{"compound": "B1 KI", "method": "BEEF-vdW", "theoretical minimum vertical gap between the valence and conduction bands [eV]": 3.96, "observed": "band gap 6.3 eV (rocksalt, 80 K, direct, Γ15(3/2)-Γ1 interband threshold, optical absorption)"}
{"compound": "hexagonal perovskite Ba5Nb4O15", "system": "at the r2SCAN geometry", "method": "PBE0", "theoretical minimum vertical gap between the valence and conduction bands [eV]": 4.93, "observed": "smallest direct gap 3.9 eV (powder, diffuse reflectance)"}